First-principles data

NbWMoSi6 (Fmm2)
functional: revTPSS
average DOS within approximately ±0.2 eV of the Fermi level: 0.283 states/eV per atom

Bi₂S₃, freestanding sheet, +2.4% in-plane biaxial strain
functional: PBE+D3
electron affinity χ: 5.55 eV

SnSi₅C₆ (#156), (0001) biaxial strain, ε = -2.4%
functional: PBE+D3
hole conductivity effective mass (directional harmonic mean): 0.608 m0

Ti₆GaSb (#187), P = 10 GPa
functional: PET-OMat-S (machine-learned potential)
volume: 15.9 Å³/atom

beta-Bi₂Pd, -3.6% axial strain in the [110] direction
functional: optB88-vdW
remark: doubtful
strain energy per atom: 5.142 meV/atom

TaWC (#156)
functional: r²SCAN
C13: 194.5 GPa
C33: 554.0 GPa
C44: 161.5 GPa
ν_H: 0.258
longitudinal sound velocity v_l (polycrystalline): 5.774 km s⁻¹
transverse sound velocity v_t of the polycrystalline aggregate: 3.297 km s⁻¹

Mg2PtPb (P63/mmc), at 2 GPa
functional: GGA-PBE
average DOS within approximately ±0.2 eV of the Fermi level: 0.187 states/eV per atom

RuOCl2, sheet, -1% biaxial strain in its plane
functional: PET-MAD-S 1.6 (machine-learned potential)
frequency of the lowest Γ-point optical mode (negative values denote imaginary frequencies): 134.6 1/cm

In4AlAs2Sb3 (R3m)
functional: PET-OMAD-S (machine-learned potential)
polycrystalline shear modulus in the Voigt-Reuss-Hill approximation: 22.25 GPa
polycrystalline Young's modulus (Hill): 57.53 GPa
C11: 80.03 GPa
C12: 30.39 GPa
C13: 27.37 GPa
C33: 86.57 GPa

HfSi₇C₈ (#156)
functional: GGA-PBE
remark: doubtful
mean clamped-ion dielectric constant: 8.817
isotropically averaged refractive index n(λ → ∞): 2.969

Mn3SnN (P-4m2)
functional: GGA-PBEsol
average DOS within approximately ±0.4 eV of the Fermi level: 0.910 states/eV per atom
maximum site-projected spin moment: 2.210 μB
measured: Mn3SnN (Pm-3m): ordered moment = 2.5 μB (powder, for Mn, 250 K, neutron diffraction)

Ni2Cu2N (P4/mmm)
functional: GGA-PBEsol
mass density: 8.293 g/cm^3
⟨d_NN⟩: 2.006 angstrom
unit cell dimension a: 3.770 angstrom
c: 3.641 angstrom
mean bond length between the Cu site and its 2 nearest neighbours: 1.885 angstrom

TiWAl₆ (#65)
functional: AM05
average DOS within approximately ±0.2 eV of the Fermi level: 0.249 states/eV per atom

Sr₂SnTiO₆ (#123)
functional: GGA-PBEsol
incompressibility: 170 GPa

Ni6GeSi (P4/mmm)
functional: GGA-PBEsol
volume: 10.7 Å³/atom

one-dimensional long-period superstructure PdCu3 (P4/mmm)
functional: r²SCAN
volume: 12.4 Å³/atom
measured: PdCu3 (P4mm): volume = 12.61 Å³/atom (diffraction)